DFT results

cubic Au (gold) (No. 225) by DFT-PBEsol => bulk modulus 155 GPa [observed: bulk modulus 167 GPa (fcc, ultrasonic)]
tetragonal Ba3ZnP2S (No. 123) by PET-MAD-S 1.6 (machine-learned potential) => bulk modulus 38 GPa